At the MACE-MPA-0 (machine-learned potential) level, NaBaNbBiO6 in #216 shows a volume per atom of 15.4 Å3/atom. At the SevenNet-l3i5 (machine-learned potential) level, SnZnO2 in #156 shows a volume per atom of 16.3 Å3/atom. According to PBEsol, MgZnNF in P-6m2 has a volume per atom of 11.9 Å3/atom. According to PBEsol, Sr2RuSnO6 in I4/m (at 2.5 GPa) has a volume per atom of 12.4 Å3/atom. According to PBE, SrIn2SbP in #186 has a volume per atom of 31.0 Å3/atom. According to PBE, Ba2HfO4 in I4/mmm (at 12 GPa) has a volume per atom of 15.7 Å3/atom. At the PBEsol level, AgAlW2O8 in #15 shows a volume per atom of 11.1 Å3/atom. According to LDA, Ga4P3As in #25 has a volume per atom of 20.2 Å3/atom. Experiment gives unstrained GeFe2O4 (Fd-3m) a volume of 10.63 Å³/atom (diffraction). At the MACE-MPA-0 (machine-learned potential) level, spinel GeFe2O4 (-1.2% isotropic strain within the (110) plane) shows a volume per atom of 11.1 Å3/atom. According to PBEsol, Zr4MgGeC2 in #187 has a volume per atom of 17.4 Å3/atom. In the lab, unstrained MgTi2O5 (Cmcm) shows a volume of 11.37 Å³/atom (diffraction). According to GFN1-xTB (tight binding), karrooite (magnesium dititanate) in #63 (+0.5% isotropic strain within the (001) plane) has a volume per atom of 10.0 Å3/atom. At the PW91 level, chalcopyrite copper gallium ditelluride (+0.8% isotropic strain within the (001) plane) shows a volume per atom of 28.8 Å3/atom.